PET-OMat-S (machine-learned potential) gives SrCaMg4Sb4 (P2/m) an incompressibility of 38 GPa. PET-MAD-S 1.6+D3(BJ) (machine-learned potential) predicts that SnZrO3 (R3m) (+1% biaxial strain in the (0001) plane) has an E_strain of 2.363 meV/atom and an average of the two in-plane principal stresses (tension taken as positive) of 2.602 GPa. HSE06@PBE gives Si2GeO6 (C222) (+1.6% biaxial strain in the (001) plane) a computed lowest direct bandgap of 6.608 eV. DFT-PBEsol gives HfSiC2 (P63mc) (at 7.5 GPa) a lattice parameter a of 3.301 Å, a c lattice constant of 10.57 Å, a ρ of 7.676 g/cm³, a mean nearest-neighbour distance of 1.921 Å, a minimum first-shell distance around Si of 1.832 Å and a longest Si–X distance (X = first-shell neighbor) of 1.970 Å. MACE-MPA-0 (machine-learned potential) predicts that Pt2Si3 (P63/mmc) has an average volume per atom of 16.0 Å³/atom. PBE+D3(BJ) predicts that Mo3ReS4Se4 (P-6m2) (+1% biaxial strain in the (0001) plane) has a magnetization M of 0.04 Bohr magnetons per atom. DFT-PBE gives Co2PtNiSi4 (Pm) (+2% biaxial strain in the (010) plane, other dimensions held) a density of states within about 0.2 eV of the Fermi energy of 0.332 states/eV per atom. DFT-PBEsol gives Ba2SeS (P4/mmm) (+3.6% biaxial strain in the (001) plane, other dimensions held) a mean nearest-neighbour distance of 3.231 Å, a minimum first-shell distance around S of 3.231 Å and a longest S–X distance (X = first-shell neighbor) of 3.347 Å. DFT (LDA) predicts that SnSe2 (P6222) (remark: doubtful: the gap is so narrow that the bands may be crossed or inverted) has a computed lowest direct bandgap of 0.020 eV. Experimentally, SnSe2 (CdI2 type, P-3m1) has a smallest direct gap of 1.97 eV (single crystal, 77 K, allowed direct transitions, optical absorption edge). SCAN gives Sr2TiNbO6 (P4/mmm) (on the lattice of Sr2ZrNbO6) a density of states within about 0.2 eV of the Fermi energy of 0.237 states/eV per atom. DFT-PBE predicts that Pb2MgSe2Te (P-3m1) (+2.4% uniaxial strain along [0001], other dimensions held) has a me* of 0.23 mₑ. DFT-PBEsol gives FePd2Pt (Pmmm) (-0.8% uniaxial strain along [010]) a density of states within about 0.2 eV of the Fermi energy of 0.975 states/eV per atom, an average Fermi velocity of 3.166 10⁵ m/s, a degree of spin polarisation around EF of -30.76 %, a highest spin moment of any atom of 3.106 μB, an E_strain of 0.407 meV/atom and a σ_uniaxial (tensile > 0) of -1.052 GPa. DFT-PBE gives ordered Sc0.875In0.125N (P2/m) (-1.5% biaxial strain in the (001) plane) a hole effective mass mh* harmonically averaged over directions of 0.422 mₑ, an E_strain of 7.999 meV/atom and an average of the two in-plane principal stresses (tension taken as positive) of -7.216 GPa. DFT (LDA) predicts that Cs2GeF6 (Fm-3m) has an average volume per atom of 17.7 Å³/atom. Measurements on it find a volume of 20.18 Å³/atom (diffraction). DFT-PBE gives ZnSiAsSb (R3m) (-1% biaxial strain in the (0001) plane) a lattice strain Δd/d0 of the (0001) planes of 0.609 %. DFT-r2SCAN predicts that a nanosheet of SnGeBi4Se8 (remark: doubtful: the k-points may have missed a band edge, or a crossing of bands) has an EA of 5.87 eV. PBE+D3(BJ) predicts that CdI2-type NiTe2 (-1% biaxial strain in the (0001) plane) has a lattice parameter a of 3.801 Å, a c lattice constant of 5.162 Å, a ρ of 8.069 g/cm³, a mean nearest-neighbour distance of 2.565 Å, a minimum first-shell distance around Te of 2.565 Å and a longest Te–X distance (X = first-shell neighbor) of 2.565 Å. Experimentally, unstrained NiTe2 (CdI2 type, P-3m1) has a density of 7.52 g/cm³ (X-ray density, second preparation, X-ray powder diffraction). Experimentally, unstrained NiTe2 (melonite, cadmium iodide type, P-3m1) has a = 3.869, c = 5.308 Å. r²SCAN+rVV10 gives CuAl2-type In2Cu (I4/mcm) a density of states within about 0.2 eV of the Fermi energy of 0.347 states/eV per atom. DFT-PBE predicts that TaVO5 (P21/m) (+1% biaxial strain in the (100) plane) has a lattice parameter a of 3.939 Å, a lattice parameter b of 3.783 Å, a c lattice constant of 12.62 Å, a ρ of 5.508 g/cm³, a mean nearest-neighbour distance of 1.816 Å and a minimum first-shell distance around V of 1.606 Å. RPBE predicts that ScIn2GaO6 (R3) (remark: doubtful) has a hole effective mass mh* harmonically averaged over directions of 1.727 mₑ. MACE-MPA-0 (machine-learned potential) gives ZnOsAs2 (R3m) a ΔEf of 0.25 eV atom⁻¹. DFT-PBE predicts that MnP-type PtGe (-2% uniaxial strain along [010]) has an average volume per atom of 16.8 Å³/atom. As measured, unstrained PtGe (Pnma) has a volume of 16.14 Å³/atom (diffraction). DFT-r2SCAN gives ordered Zr0.25Ti0.75Si (Pm) (at 4 GPa) a longest Ti–X distance (X = first-shell neighbor) of 2.824 Å and a relative change in volume ΔV/V0 of -2.481 %. DFT-PBEsol predicts that CdSnHg2Se4 (Pmmm) (-3% biaxial strain in the (001) plane) has an average volume per atom of 22.8 Å³/atom.